DFT results

Li4IrPt3 (P-6m2) was studied in DFT (r2SCAN), where its magnetization M equals 0.00 μ_B/atom.
Within hybrid DFT (HSE06), MgAl2Te4 (R-3m) is found to have a calculated lowest direct bandgap of 1.36 eV.
Within DFT (r2SCAN), PtGaSi (F-43m) is found to have a ρ_calc of 9.74 g/cc, an energy relative to the most stable decomposition products of 26 meV atom⁻¹, a cohesive energy (E_coh) of 4.94 eV per atom and a density of states at the Fermi level of 0.34 per eV per atom.
ZrNiPt2 (P4/mmm) was studied in DFT (r2SCAN), where its electron-phonon resistivity at 300 K equals 12.9 micro-ohm cm.
Within r2SCAN+rVV10, Cs2RbKI4 (Pmm2) is found to have a cell volume per atom of 43.5 Å^3/atom.
Pd5AgP (P4/mmm) was studied in r2SCAN+rVV10, where its heat of formation equals -0.32 eV per atom.
ilmenite cadmium metastannate was studied in DFT (r2SCAN), where its heat of formation equals -1.64 eV per atom.
Within DFT-PBEsol, ScZnAl2 (P4/mmm) is found to have a cell volume per atom of 16.5 Å^3/atom.
Ho2SbTe (P-6m2) was studied in r2SCAN+rVV10 (remark: 4f moments left out), where its magnetization M equals 0.00 μ_B/atom.
LaPO4 (lanthanum orthophosphate) (I-42m) was studied in DFT (r2SCAN), where its magnetization M equals 0.00 μ_B/atom.
Within DFT (r2SCAN), Ba2EuS6 (C2) is found to have a heat of formation of -1.60 eV per atom.
YMgHgCd (F-43m) was studied in DFT (r2SCAN), where its heat of formation equals -0.43 eV per atom.
Within DFT (r2SCAN), Ba2TaSbO6 (R3) is found to have an electron effective mass m* of 1.30 m0.
D023 MgAg3 was studied in DFT (r2SCAN), where its ρ_calc equals 8.29 g/cc, its energy relative to the most stable decomposition products equals -8 meV atom⁻¹, its cohesive energy (E_coh) equals 2.71 eV per atom and its density of states at the Fermi level equals 0.24 per eV per atom.
In experiments on MgGa2 (phase not stated), the formation enthalpy is -34.2 kJ/mol (referred to solid Mg and solid Ga). MgGa2 (P63/mmc) was studied in DFT (r2SCAN), where its heat of formation equals -0.15 eV per atom.
RhZnSb (F-43m) was studied in DFT-PBEsol, where its electron-phonon-coupling-weighted log-average phonon energy equals 7.9 meV, its λ_L (clean limit) equals 39 nm, its ξ_clean equals 124 nm, its superconducting gap anisotropy on the Fermi surface equals 32 % and its λ⟨ω²⟩ equals 117 meV².
BaMgGe2 (Pnma) was studied in PBEsol, from the Fermi surface, where its direction-averaged plasma frequency equals 2.29 eV.
Within DFT (r2SCAN), AlRhO3 (R3m) is found to have a ρ_calc of 6.01 g/cc, an energy relative to the most stable decomposition products of 0 meV atom⁻¹ and a cohesive energy (E_coh) of 5.61 eV per atom.
Within r2SCAN+rVV10, from the optical spectrum, LiSc4Se5 (I4/m) is found to have a conduction-electron plasma energy of 4.02 eV.
Within DFT-PBEsol, FeSi-type RhSn is found to have an electron-phonon resistivity at 300 K along the direction of highest conductivity of 47.77 micro-ohm cm, a ratio of the largest to the smallest principal resistivity of 1.00, a ρ_ph(77 K) from Ziman's resistivity formula of 8.22 micro-ohm cm, a phonon-limited TCR at 300 K of 0.35 % per K, a τ_Drude(300 K) of 29.5 fs and a plasma frequency (PBEsol) of 1.86 eV.
Within DFT (r2SCAN), Ag3HS2 (R-3m) is found to have a ρ_calc of 5.22 g/cc and an energy relative to the most stable decomposition products of 28 meV atom⁻¹.
cubic Laves phase LaPt2 was studied in DFT (r2SCAN), where its magnetization M equals 0.00 μ_B/atom.
Within optB86b-vdW, Li2H (P-3m1) is found to have a calculated band-gap energy of 0.00 eV.
Experimentally, SnPO3F (P21/c) has a volume of 14.88 Å³/atom (diffraction). Within DFT (r2SCAN), SnPO3F (tin(II) monofluorophosphate) (P1) is found to have a cell volume per atom of 16.9 Å^3/atom.